Simulation summary

| compound | space group | system | method | remark | result | measured |
|---|---|---|---|---|---|---|
| HfGe3O8 | P2/m | on the lattice of HfTi3O8 | PBEsol+U | - | hole effective mass (harmonic mean over directions) 1.638 m_e | - |
| In2AlPAs2 | Imm2 | - | PET-OMat-S (machine-learned potential) | - | V/N 26 Å³/atom | - |
| Mn2TeO6 | P4_2/mnm | -3% uniaxial strain parallel to [110] | MACE-MPA-0 (machine-learned potential) | - | E_strain 5.413 meV atom⁻¹; uniaxial stress (tension positive) -4.453 GPa | - |
| cubic perovskite lead zirconium oxide | - | - | SCAN | - | computed smallest direct gap 2.723 eV | - |
| CaLa2TiO6 | R-3 | - | r²SCAN+rVV10 | doubtful: it includes the strain energy of another functional's geometry | enthalpy of formation -3.7 eV atom⁻¹ | - |
| Ag2Cu3NiSn2 | Pm | - | MACE-MPA-0 (machine-learned potential) | - | incompressibility 93 GPa | - |
| GeSb2S4 | R3m | biaxial ε∥ = -2.4%, (0001) plane | rev-vdW-DF2 | - | V/N 23 Å³/atom | - |
| VW2NbS8 | P3m1 | +2.25% equibiaxial strain in (0001), other strain components zero | vdW-DF2 | - | largest atomic spin magnetic moment 0.884 μB | - |
| W3Mo2CrN6 | C2/m | biaxial ε∥ = +1.2%, (001) plane | DFT (PBE) | - | magnetization M 0.2 μB per atom | - |
| rock-salt lithium chloride | - | biaxial ε∥ = +1%, (001) plane | DFT (r2SCAN) | - | E_strain 0.666 meV atom⁻¹; average of the two in-plane principal stresses (tension taken as positive) 0.624 GPa | - |
| WVS2Se2 | P3m1 | - | DFT-LDA | doubtful: it includes the strain energy of another functional's geometry | enthalpy of formation -0.9 eV atom⁻¹ | - |
| TiO2 (titania) | P3_221 | - | DFT (PBE) | - | V/N 20 Å³/atom | TiO2 (P42/mnm): volume 10.40 Å³/atom (diffraction) |
| InGa3O6 | Cm | +3.6% biaxial strain in the (100) plane | HSE06@PBE | - | computed bandgap 2.9 eV | (In0.25Ga0.75)2O3 (alloy): band gap 4.55 eV (PLD film) |
| LiInTe2 (lithium indium telluride) | P3m1 | - | PW91 | without LO-TO splitting | highest phonon wavenumber at q = 0 (without LO–TO splitting) 335 1/cm | - |
| SiGeC14 | Imm2 | +1.5% biaxial strain in the (100) plane | HSE06@PBE | - | computed bandgap 2.2 eV | - |
| CsCl-type MgAu | - | under an applied pressure of 10 GPa | AM05 | - | electronic DOS in a window of about ±0.2 eV centered on the Fermi energy 0.260 states/eV per atom; Fermi-surface average of vF 13.93 10⁵ m/s | - |
| Ga3PAsSb | P3m1 | - | DFT (PBEsol) | doubtful: the k-mesh, or the interpolation on it, may be too coarse | shear modulus (VRH average) 36.74 GPa; VRH Young's modulus 92.80 GPa; second-order elastic constant C11 116.8 GPa; second-order elastic constant C12 43.94 GPa; Poisson's ratio νH in the Hill approximation 0.263; Vickers hardness HV from an empirical formula 5.548 GPa | - |
| PbSnSSe | P-6m2 | under an applied pressure of 0.5 GPa | hybrid DFT (HSE06) | - | computed smallest direct gap 1.128 eV | - |
| BiTe (bismuth monotelluride) | Fm-3m | biaxial ε∥ = +0.5%, (110) plane | PET-OMAD-S (machine-learned potential) | - | V/N 33 Å³/atom | unstrained BiTe (Fm-3m): volume 33.85 Å³/atom (diffraction) |
| TaWS4 | P-3m1 | - | PBE+D3(BJ) | - | lattice parameter a 3.227 Å; c-axis length 24.09 Å; calculated density 7.536 g cm⁻³; mean nearest-neighbour (NN) spacing 2.436 Å | - |
| MoSSe | - | 2D slab | PET-OMat-S (machine-learned potential) | - | average in-plane Young's modulus of the sheet 80.88 N/m | - |
| MnTe (manganese(II) telluride) | Cmc2_1 | -0.75% uniaxial strain parallel to [010] | DFT (PBEsol) | doubtful | electron band mass 1.07 m_e | - |
| AlWN2 | Imm2 | on the lattice of VWN2 | DFT (PBE) | - | electronic DOS in a window of about ±0.2 eV centered on the Fermi energy 0.336 states/eV per atom; Fermi-surface average of vF 3.659 10⁵ m/s | - |
| wurtzite CdTe | P63mc | +0.8% biaxial strain in the (0001) plane | WC | - | E_strain 1.014 meV atom⁻¹; average of the two in-plane principal stresses (tension taken as positive) 0.564 GPa | - |
| Ti2HfCN2 | P3m1 | biaxial ε∥ = -3%, (11-20) plane | DFT (PBEsol) | - | electronic DOS in a window of about ±0.2 eV centered on the Fermi energy 0.327 states/eV per atom; E_strain 37.01 meV atom⁻¹; average of the two in-plane principal stresses (tension taken as positive) -19.89 GPa | - |
| ordered In0.5Al0.5P | P3m1 | - | MS2 | - | hole effective mass (harmonic mean over directions) 0.337 m_e | - |
| stannite-type Cu2HgGeS4 | - | biaxial ε∥ = +1%, (001) plane | DFT (r2SCAN) | - | E_strain 0.922 meV atom⁻¹; average of the two in-plane principal stresses (tension taken as positive) 0.814 GPa | - |
| Cr4GaSe8 | F-43m | - | DFT (r2SCAN) | - | magnetization M 0.7 μB per atom | - |
| Ga4P3F3 | C2 | - | DFT (PBE) | - | V/N 18 Å³/atom | - |
| NbW2MoSi8 | Cmmm | -3% biaxial strain in the (100) plane | DFT (r2SCAN) | doubtful: the average over energy may be far from the value at the Fermi level itself, and can even change the other way | electronic DOS in a window of about ±0.4 eV centered on the Fermi energy 0.206 states/eV per atom | - |
| Ba2TiSnO6 | Fm-3m | +2.25% biaxial strain in the (110) plane, other dimensions held | PET-OMAD-S (machine-learned potential) | - | E_strain 15.15 meV atom⁻¹; average of the two in-plane principal stresses (tension taken as positive) 7.670 GPa | - |
| Ba2PbSb2 | Cmc2_1 | - | DFT (PBEsol) | - | V/N 38 Å³/atom | - |